First-principles data

Crystal & Space group & Functional & Remark & Result & experimental value \\
\hline
Hf2N2ClBr & R3m & MACE-MPA-0+D3(BJ) (machine-learned potential) & - & stiffness matrix element C44 11.96 GPa; isotropic Poisson ratio (VRH) 0.299 & - \\
Zn$_3$F$_2$Br$_4$ & I4/mmm & DFT-PBEsol & - & stiffness matrix element C44 8.67 GPa; Γ-point frequency of the computational cell's topmost phonon branch 506.7 cm^-1; isotropic Poisson ratio (VRH) 0.326; longitudinal wave speed c$_L$ in a polycrystal 3.718 km/s; transverse wave speed c$_T$ in a polycrystalline solid 1.890 km/s; elastic-constant Debye temperature T$_D$ 218.6 K & - \\
ordered Mg$_{0.6}$Zn$_{0.4}$O & R$\bar{3}$m & SevenNet-l3i5 (machine-learned potential) & - & stiffness matrix element C44 65.89 GPa & - \\
BaSc$_2$B$_2$O$_7$ & R32 & MACE-MPA-0 (machine-learned potential) & - & stiffness matrix element C44 9.10 GPa; Γ-point frequency of the computational cell's topmost phonon branch 1187 cm^-1; isotropic Poisson ratio (VRH) 0.382; longitudinal wave speed c$_L$ in a polycrystal 6.012 km/s; transverse wave speed c$_T$ in a polycrystalline solid 2.623 km/s; elastic-constant Debye temperature T$_D$ 335.7 K & - \\
HfZrGeSiO$_8$ & I$\bar{4}$ & MACE-MPA-0 (machine-learned potential) & - & stiffness matrix element C44 72.97 GPa; Γ-point frequency of the computational cell's topmost phonon branch 795.6 cm^-1; ΔE$_{mix}$ vs. I$\bar{4}$ Hf$_2$GeSiO$_8$ and I$\bar{4}$ Zr$_2$GeSiO$_8$ 1.823 meV per atom; isotropic Poisson ratio (VRH) 0.317; longitudinal wave speed c$_L$ in a polycrystal 7.135 km/s; transverse wave speed c$_T$ in a polycrystalline solid 3.696 km/s & - \\
BaCaMoWO$_8$ & I$\bar{4}$ & PET-OMat-S (machine-learned potential) & - & stiffness matrix element C44 20.60 GPa; Γ-point frequency of the computational cell's topmost phonon branch 854.6 cm^-1; ΔE$_{mix}$ vs. I$\bar{4}$ BaCaW$_2$O$_8$ and I$\bar{4}$ BaCaMo$_2$O$_8$ -1.767 meV per atom; isotropic Poisson ratio (VRH) 0.328; longitudinal wave speed c$_L$ in a polycrystal 4.232 km/s; transverse wave speed c$_T$ in a polycrystalline solid 2.140 km/s & - \\
SnSi2Ge3 & P3m1 & SevenNet-l3i5 (machine-learned potential) & - & stiffness matrix element C44 25.94 GPa; isotropic Poisson ratio (VRH) 0.313; theoretical Vickers hardness (H$_v$, empirical model) 4.297 GPa; longitudinal wave speed c$_L$ in a polycrystal 4.818 km/s; transverse wave speed c$_T$ in a polycrystalline solid 2.516 km/s; elastic-constant Debye temperature T$_D$ 289.8 K & - \\
ZnCdHfSnO$_6$ & R3 & MACE-MPA-0 (machine-learned potential) & - & stiffness matrix element C44 72.46 GPa; Γ-point frequency of the computational cell's topmost phonon branch 707.7 cm^-1; ΔE$_{mix}$ vs. R3 Zn$_2$HfSnO$_6$ and R3 Cd$_2$HfSnO$_6$ 14.08 meV per atom & - \\
AlIn2GaO6 & R3 & DFT-PBEsol & - & stiffness matrix element C44 77.07 GPa; Γ-point frequency of the computational cell's topmost phonon branch 652.4 cm^-1; ΔE$_{mix}$ vs. R3 In$_3$GaO$_6$ and R3 Al$_3$GaO$_6$ 21.57 meV per atom; isotropic Poisson ratio (VRH) 0.291; longitudinal wave speed c$_L$ in a polycrystal 6.682 km/s; transverse wave speed c$_T$ in a polycrystalline solid 3.627 km/s & - \\
B$_2$NP & R3m & DFT-PBEsol & - & stiffness matrix element C44 180.9 GPa; isotropic Poisson ratio (VRH) 0.169; theoretical Vickers hardness (H$_v$, empirical model) 28.61 GPa; longitudinal wave speed c$_L$ in a polycrystal 12.24 km/s; transverse wave speed c$_T$ in a polycrystalline solid 7.725 km/s; elastic-constant Debye temperature T$_D$ 1230 K & - \\
PtCuSn$_2$ & P$\bar{3}$m1 & PET-OMAD-S (machine-learned potential) & - & stiffness matrix element C44 47.81 GPa & - \\
ScInGaN$_3$ & P3m1 & PET-OMat-S (machine-learned potential) & - & stiffness matrix element C44 80.15 GPa; isotropic Poisson ratio (VRH) 0.298; longitudinal wave speed c$_L$ in a polycrystal 6.650 km/s; transverse wave speed c$_T$ in a polycrystalline solid 3.569 km/s; elastic-constant Debye temperature T$_D$ 526.5 K & - \\
Na$_2$BaMgN$_2$O$_8$ & P$\bar{3}$ & DFT-PBE & - & stiffness matrix element C44 41.17 GPa; Γ-point frequency of the computational cell's topmost phonon branch 1038 cm^-1; isotropic Poisson ratio (VRH) 0.261; longitudinal wave speed c$_L$ in a polycrystal 5.735 km/s; transverse wave speed c$_T$ in a polycrystalline solid 3.263 km/s; elastic-constant Debye temperature T$_D$ 474.9 K & - \\
FePdPb$_4$ & I422 & PET-OMat-S (machine-learned potential) & - & stiffness matrix element C44 18.27 GPa & - \\
NaCaLaI$_6$ & P312 & PET-OMat-S+D3(BJ) (machine-learned potential) & - & stiffness matrix element C44 11.01 GPa & - \\
potassium lutetium tetrafluoride & R-3m & PET-MAD-S 1.6 (machine-learned potential) & - & stiffness matrix element C44 31.44 GPa; isotropic Poisson ratio (VRH) 0.280; longitudinal wave speed c$_L$ in a polycrystal 4.372 km/s; transverse wave speed c$_T$ in a polycrystalline solid 2.419 km/s; elastic-constant Debye temperature T$_D$ 323.4 K & - \\
Pt2NiCu9 & P4/mmm & MACE-MPA-0 (machine-learned potential) & - & stiffness matrix element C44 91.32 GPa; isotropic Poisson ratio (VRH) 0.331 & - \\
Al$_4$NiAg$_3$ & R$\bar{3}$m & EAM (force field) & doubtful: it relaxed to a cell whose proportions differ from the given one's by over 8% & stiffness matrix element C44 33.61 GPa; Γ-point frequency of the computational cell's topmost phonon branch 300.5 cm^-1; isotropic Poisson ratio (VRH) 0.355; longitudinal wave speed c$_L$ in a polycrystal 5.237 km/s; transverse wave speed c$_T$ in a polycrystalline solid 2.483 km/s; elastic-constant Debye temperature T$_D$ 329.7 K & - \\
ordered GeTe$_{0.75}$Se$_{0.25}$ & R3m & MACE-MPA-0 (machine-learned potential) & - & stiffness matrix element C44 15.97 GPa; Γ-point frequency of the computational cell's topmost phonon branch 166.8 cm^-1; ΔE$_{mix}$ vs. R3m GeTe and R3m GeSe 7.528 meV per atom; isotropic Poisson ratio (VRH) 0.294; longitudinal wave speed c$_L$ in a polycrystal 2.968 km/s; transverse wave speed c$_T$ in a polycrystalline solid 1.605 km/s & - \\
BaAl2TiO6 & R-3 & DFT-PBE & - & stiffness matrix element C44 22.54 GPa; Γ-point frequency of the computational cell's topmost phonon branch 639.8 cm^-1; isotropic Poisson ratio (VRH) 0.294; longitudinal wave speed c$_L$ in a polycrystal 6.681 km/s; transverse wave speed c$_T$ in a polycrystalline solid 3.609 km/s; elastic-constant Debye temperature T$_D$ 499.2 K & - \\
InGa$_5$As$_6$ & P31m & SevenNet-l3i5 (machine-learned potential) & - & stiffness matrix element C44 24.36 GPa; isotropic Poisson ratio (VRH) 0.281; theoretical Vickers hardness (H$_v$, empirical model) 4.186 GPa; longitudinal wave speed c$_L$ in a polycrystal 4.223 km/s; transverse wave speed c$_T$ in a polycrystalline solid 2.330 km/s; elastic-constant Debye temperature T$_D$ 265.3 K & - \\
GaSc$_2$AlO$_6$ & R3 & MACE-MPA-0 (machine-learned potential) & - & stiffness matrix element C44 83.15 GPa; Γ-point frequency of the computational cell's topmost phonon branch 654.9 cm^-1; ΔE$_{mix}$ vs. R3 GaAl$_3$O$_6$ and R3 GaSc$_3$O$_6$ 16.19 meV per atom; isotropic Poisson ratio (VRH) 0.286; longitudinal wave speed c$_L$ in a polycrystal 8.075 km/s; transverse wave speed c$_T$ in a polycrystalline solid 4.423 km/s & - \\
TlGaSSe & P3m1 & SevenNet-0+D3(BJ) (machine-learned potential) & - & stiffness matrix element C44 7.18 GPa; isotropic Poisson ratio (VRH) 0.355 & - \\
Y$_4$SbAsS$_3$ & P$\bar{6}$m2 & SevenNet-l3i5 (machine-learned potential) & - & stiffness matrix element C44 26.55 GPa; Γ-point frequency of the computational cell's topmost phonon branch 324.4 cm^-1; ΔE$_{mix}$ vs. P$\bar{6}$m2 Y$_4$As$_2$S$_3$ and P$\bar{6}$m2 Y$_4$Sb$_2$S$_3$ 33.10 meV per atom; isotropic Poisson ratio (VRH) 0.361; longitudinal wave speed c$_L$ in a polycrystal 4.351 km/s; transverse wave speed c$_T$ in a polycrystalline solid 2.027 km/s & - \\
K$_4$IrO$_4$ & I4/m & MACE-MPA-0+D3(BJ) (machine-learned potential) & - & stiffness matrix element C44 5.09 GPa & - \\
FePtNi$_6$ & P4/mmm & EAM (force field) & - & stiffness matrix element C44 116.5 GPa; isotropic Poisson ratio (VRH) 0.331 & - \\
InGaSe2 & P-3m1 & MACE-MPA-0+D3(BJ) (machine-learned potential) & - & stiffness matrix element C44 11.00 GPa; isotropic Poisson ratio (VRH) 0.269 & - \\
NbP (niobium phosphide) & I4$_1$md & PET-MAD-S 1.6 (machine-learned potential) & - & stiffness matrix element C44 98.09 GPa; isotropic Poisson ratio (VRH) 0.256; longitudinal wave speed c$_L$ in a polycrystal 6.831 km/s; transverse wave speed c$_T$ in a polycrystalline solid 3.913 km/s; elastic-constant Debye temperature T$_D$ 513.8 K & C44 = 109 GPa (tetragonal non-centrosymmetric, single crystal, 77 K, ultrasound pulse-echo) \\
chalcopyrite magnesium silicon arsenide & - & SevenNet-0 (machine-learned potential) & - & stiffness matrix element C44 23.47 GPa; isotropic Poisson ratio (VRH) 0.348; longitudinal wave speed c$_L$ in a polycrystal 4.937 km/s; transverse wave speed c$_T$ in a polycrystalline solid 2.381 km/s; elastic-constant Debye temperature T$_D$ 275.7 K & - \\
Ga$_3$Al$_3$As$_5$Sb & P3m1 & MACE-MPA-0 (machine-learned potential) & - & stiffness matrix element C44 25.30 GPa; isotropic Poisson ratio (VRH) 0.303; theoretical Vickers hardness (H$_v$, empirical model) 4.568 GPa & - \\
In4NP2As & R3m & PET-OMat-S+D3(BJ) (machine-learned potential) & - & stiffness matrix element C44 24.02 GPa & - \\
Nb$_2$SiC & P4/mmm & PET-OMAD-S (machine-learned potential) & - & stiffness matrix element C44 52.70 GPa; isotropic Poisson ratio (VRH) 0.310; longitudinal wave speed c$_L$ in a polycrystal 6.943 km/s; transverse wave speed c$_T$ in a polycrystalline solid 3.644 km/s; elastic-constant Debye temperature T$_D$ 505.4 K & - \\